LaAg2Zn3 (P6/mmm), (20-21)-oriented surface
functional: r2SCAN
vacuum work function: 3.52 eV

Pd4Au3Ga (P4/mmm)
functional: r²SCAN+rVV10
calculated density: 14.48 g/cm^3
energy relative to competing phases: 26 meV per atom
atomisation energy per atom: 4.32 eV atom⁻¹
electronic DOS g(E_F): 0.27 per eV per atom

MnFeGa2 (I4/mmm), (112)-oriented surface
functional: r²SCAN+rVV10
surface formation energy: 1.50 J/m2

CuMoO4-III (P-1)
functional: r²SCAN+U, with HSE06's ε∞
highest zone-centre vibrational frequency including the LO shift: 950 1/cm
maximum principal refractive index n_max: 2.40

KMn3O6 (C2/c)
functional: r²SCAN+U
formation energy: -1.97 eV atom⁻¹

Lu2GeI2 (R-3m)
functional: HSE06
calculated minimum direct band gap: 1.19 eV

BiVO4 (Pnna)
functional: r²SCAN+rVV10
magnetic moment per atom: 0.00 μ_B/atom

Mn3WO6 (R-3), element: Mn
functional: PBEsol+U+V (U and V by linear response)
maximum local magnetic moment (PBEsol+U+V): 4.16 Bohr magnetons

C49 HfSi2 (Cmcm)
functional: linear response in r²SCAN
electron-phonon coupling parameter λ_el-ph: 0.25

perovskite TbMnO3
functional: r2SCAN
remark: 4f moments left out
maximum local magnetic moment: 3.23 Bohr magnetons
μ_0M: 0.00 T
ferromagnetic stabilization energy relative to the lowest competing magnetic order: -6 meV per magnetic atom

Li2Si2O5 (Pbcn), temperature: 300
functional: r2SCAN
κ_L (avg., isotopically pure, 300 K, r2SCAN-BTE): 8.19 W/(m K)
4-phonon to total scattering rate ratio for heat-carrying modes (phonon BTE, r2SCAN, 300 K): 15.5 %
r2SCAN BTE mean free path Λ_50 at 50% thermal conductivity accumulation at room temperature: 57.3 nm

LaAuO2 (P6_3/mmc)
functional: HSE06
atomic volume: 19.3 Å3/atom

Rb4PaO5 (I4)
functional: r2SCAN
formation energy: -2.24 eV atom⁻¹

NaCu(SO4)F (C2/c)
functional: r²SCAN+U
shear modulus: 27 GPa
Young's modulus: 70 GPa

Ti3GaO (Cmcm)
functional: r2SCAN
bulk modulus: 166 GPa

CaSc2O4 (Pnma)
functional: Boltzmann equation in r²SCAN
coherence fraction κ_C/(κ_P + κ_C) at room temperature from r2SCAN BTE calculations: 9.64 %
κ_L anisotropy (max/min) at room temperature from the r²SCAN phonon BTE: 2.40
lattice contribution to the thermal conductivity along the least conducting axis at room temperature, calculated by solving the BTE with the r²SCAN functional: 4.78 W/(m K)
r2SCAN Boltzmann-equation mean phonon linewidth relative to frequency at room temperature: 1.83 %
mean phonon thermal conductivity at room temperature calculated with the r2SCAN functional: 7.04 W/(m K)

Nb2Mn3Ni (P63/mmc)
functional: r²SCAN+DMFT at 600 K with a fixed double counting
relative change in ρ at one-tenth of the assumed scattering rate: 71 %

TiVC2 (R-3m), wavelength: 633, thickness: 10
functional: PBEsol, for the best-conducting or the mean polarisation
remark: above a zero of ε1 at 1.15 eV that is too damped to count
energy of the first plasmon for the polarisation of highest conductivity or averaged over polarisations: 12.07 eV

zircon-type LuPO4 (I41/amd)
functional: HSEsol
magnetic moment per atom: 0.00 μ_B/atom

Ti2TaSn (Fm-3m)
functional: r2SCAN
calculated density: 9.21 g/cm^3
energy relative to competing phases: 83 meV per atom
atomisation energy per atom: 5.36 eV atom⁻¹
electronic DOS g(E_F): 0.90 per eV per atom

ScAgSn2 (P4/mmm)
functional: r2SCAN
average interband ε_2 from 800 to 2500 nm: 41.3
average 700–1350 nm optical absorption per particle volume for a small spherical nanoparticle in water: 4.7 μm² per μm³
average 400–700 nm optical absorption per particle volume for a small spherical nanoparticle in water: 14.8 μm² per μm³

Ti2Ni2In (P4_2/mnm)
functional: r2SCAN
magnetic moment per atom: 0.00 μ_B/atom

SrMg4Ga2 (Cmmm), (010) surface
functional: r2SCAN
vacuum work function: 3.54 eV

HfPd5 (Cmmm)
functional: r2SCAN
bulk modulus: 185 GPa

Cr23C6-type Fe23B6 (Fm-3m)
functional: PBEsol
average transport spin polarization P (phonon scattering only): 61 %
largest phonon-limited transport spin polarisation along any direction: 61 %
magnitude of the mean phonon-limited current spin polarization: 61 %
smallest principal value of the phonon-limited resistivity tensor at room temperature: 104.87 μΩ·cm

MnTi2O4 (Fd-3m), u: 7.0, double counting: following, kelvin: 600
functional: r²SCAN+DMFT at 600 K with U = 7 eV
relative DMFT spectral weight of the magnetic ions at the poorer gap edge (taken as 0 for no gap or a gap set by a wide band): 0.00 %

ScPdGa (Pnma)
functional: r2SCAN
signed spin polarisation of the current (majority +, minority −): 0.00 %
lowest Drude plasma frequency in any crystal direction: 3.56 eV
highest Drude plasma frequency along any direction: 5.57 eV
ρλ figure of merit: 13.4 10⁻¹⁶ Ω m²
resistivity × electron MFP, best axis: 9.5 10⁻¹⁶ Ω m²
highest ρλ among the transport axes: 21.7 10⁻¹⁶ Ω m²

BaAgSF (P4/nmm), (102) surface
functional: r²SCAN+rVV10
ionization potential (IP): 4.21 eV

Sb4Se3S3 (P2_1/m)
functional: HSE06
calculated bandgap energy: 1.53 eV
experiment: Sb4Se3S3 (alloy, Pnma): band gap 1.33 eV (nanostructure, optical absorption)

CrNi6Sn (P4/mmm)
functional: r2SCAN
atomic volume: 11.7 Å3/atom

4H hexagonal Ag, (10-10)-oriented surface
functional: r2SCAN
surface formation energy: 0.96 J/m2
experiment: Ag (Fm-3m): mean surface energy 1.14 J/m²

Hg2ZnTe3 (Cc)
functional: HISS
band gap calculated with HISS: 0.89 eV
offset of the lowest direct gap above the band gap calculated with HISS: 0.00 eV